| crystal | space group | case | functional | remark | result | lab value |
|---|---|---|---|---|---|---|
| hexagonal SnO2 | P6222 | - | r²SCAN+D3(BJ) | - | lowest ω_opt(Γ) (< 0 if imaginary) -95.27 cm-1; average high-frequency dielectric constant 2.767; zero-frequency electronic refractive index (directional average) 1.663; double refraction (ne − no) 0.018 | SnO2 (P42/mnm): electronic permittivity 4.1 (approximate value), refractive index 1.997 (at 589 nm); SnO2 (cassiterite (rutile), P42/mnm): size of the birefringence 0.097 (at 589 nm) |
| orthorhombic FeCoPtNi | Pmmm | +3.6% shear, axes [001] and [010] | GGA-PBEsol | - | total magnetic moment per atom 1.38 μB per atom | unstrained FeCoPtNi (alloy, Fm-3m): saturation moment per atom 1.452 μB (50 K, isothermal magnetization) |
| WV2MoO10 | - | 2D sheet, in-plane strain: -0.5%, biaxial | GGA-PBE | - | valence band maximum below the vacuum level 5.69 eV | - |
| trigonal In3GaAl2N6 | P3m1 | - | PET-OMat-S (machine-learned potential) | - | shear modulus (VRH average) 75.21 GPa; Young's modulus E in the Hill approximation 192.3 GPa; elastic stiffness coefficient c11 245.6 GPa; elastic stiffness coefficient c12 93.11 GPa; elastic stiffness coefficient c13 81.12 GPa; elastic stiffness coefficient c33 300.4 GPa | - |
| theta-CuGa2 | - | - | GGA-PBE | - | cell parameter a 2.857 Å; cell parameter along the c axis 5.870 Å; density ρ 7.034 g cm⁻³; average nearest-neighbor distance 2.564 Å; shortest Ga nearest-neighbour distance 2.536 Å; largest Ga–ligand distance in the first coordination shell 2.857 Å | a = 2.83, c = 5.839 Å (θ, tetragonal) |
| hexagonal InGaO3 | P63/mmc | - | r²SCAN | - | volume per atom 11.5 Å³ per atom | volume 11.42 Å³/atom (diffraction) |
| cubic CsBr | Pm-3m | cell parameters taken from CsI | GGA-PBE | - | orientationally averaged effective hole mass (harmonic average) 1.874 m0 | - |
| tetragonal W3MoO12 | P4 | biaxially strained by +2% in the (001) plane | GGA-PBEsol | - | cell parameter a 5.345 Å; cell parameter along the c axis 7.846 Å; density ρ 6.219 g cm⁻³; average nearest-neighbor distance 1.831 Å; shortest Mo nearest-neighbour distance 1.737 Å; largest Mo–ligand distance in the first coordination shell 1.900 Å | - |
| WMoS2Se2 | - | sheet | GFN1-xTB (tight binding) | without LO-TO splitting | highest phonon wavenumber at q = 0 (without LO–TO splitting) 399 cm-1 | - |
| rhombohedral B6N5P | R3 | (0001)-plane biaxial strain: -3.6%, cell clamped out of plane | revPBE | - | average electron effective mass 0.40 m0 | - |
| Sc5N4P | R-3m | +3% biaxial strain in the (11-20) plane | GGA-PBE | - | volume per atom 13.2 Å³ per atom | - |
| orthorhombic Pb2HfZrO6 | Amm2 | external pressure of 12 GPa | GGA-PBE | - | computed band gap Eg 2.64 eV | - |
| rock-salt SnTe | - | biaxially strained by +2% in the (110) plane | PET-MAD-S 1.6 (machine-learned potential) | - | energy relative to the unstrained structure 5.541 meV atom⁻¹; mean in-plane stress σ∥ (positive = tensile) 1.338 GPa | - |
| trigonal WMoS3Te | P3m1 | biaxially strained by +3% in the (0001) plane | PBE+D3(BJ) | doubtful: the gap is so narrow that the bands may be crossed or inverted | computed band gap Eg 0.04 eV | - |
| orthorhombic Mo3SnS8 | Pmm2 | biaxially strained by -1.2% in the (010) plane | PBE+D3(BJ) | - | cell parameter a 3.186 Å; unit cell dimension b 11.97 Å; cell parameter along the c axis 5.725 Å; density ρ 5.042 g cm⁻³; average nearest-neighbor distance 2.418 Å; shortest Mo nearest-neighbour distance 2.395 Å | - |
| 1T-SnSe2 | P-3m1 | - | vdW-DF | - | computed Eg (direct) 0.585 eV | smallest direct gap 1.62 eV (CdI2 type, single crystal, 300 K, forbidden direct transitions, optical absorption edge) |
| trigonal Ta2NbCN2 | P3m1 | - | PET-OMAD-S (machine-learned potential) | without LO-TO splitting | highest phonon wavenumber at q = 0 (without LO–TO splitting) 658 cm-1 | - |
| Ga3AsP2 | P3m1 | - | GGA-PBEsol | - | density ρ 4.579 g cm⁻³; average nearest-neighbor distance 2.368 Å; cell parameter a 3.896 Å; cell parameter along the c axis 9.548 Å; average of the 4 shortest interatomic distances from the P site 2.370 Å | - |
| monoclinic InGa2Sb3 | Cm | Cm ordering, 50% unlike pairs | SevenNet-0 (machine-learned potential) | - | energy difference ΔE with respect to the Cm arrangement having 44% dissimilar-atom pairs -2.026 meV atom⁻¹ | - |
| tetragonal HfZrN2 | P4/mmm | uniaxial strain ε = +1% along [100] | LAK | - | D(E) averaged from about 0.2 eV below to about 0.2 eV above EF 0.314 states/eV per atom; average Fermi velocity 10.02 10⁵ m/s; energy relative to the unstrained structure 1.174 meV atom⁻¹; stress along the uniaxial loading direction (positive for tension) 3.315 GPa | - |
| monoclinic ZrTa2Nb3N6 | C2/m | - | GGA-PBE | doubtful: the cell's symmetry or starting geometry may have kept it from a lower structure | cell parameter a 13.71 Å; unit cell dimension b 3.125 Å; cell parameter along the c axis 6.326 Å; density ρ 10.24 g cm⁻³; average nearest-neighbor distance 2.189 Å; lattice angle β of the conventional cell 102.5 deg | - |
| face-centered cubic Rh | - | external pressure of 10 GPa | GGA-PBEsol | - | cell parameter a 3.740 Å; density ρ 13.06 g cm⁻³; average nearest-neighbor distance 2.645 Å; shortest Rh nearest-neighbour distance 2.645 Å; largest Rh–ligand distance in the first coordination shell 2.645 Å; (V − V0)/V0 -3.070 % | Rh (ccp, Fm-3m) at ambient pressure: density 12.41 g/cm³ (293 K); Rh (fcc, Fm-3m) at ambient pressure: a = 3.803 Å (293 K) |
| K3P | P63/mmc | - | r²SCAN | - | m.p. 601.2 K | - |
| tetragonal Ca2BiTaO6 | I4/m | - | LDA | doubtful: it includes the strain energy of another functional's geometry | formation energy per atom -2.80 eV/atom | - |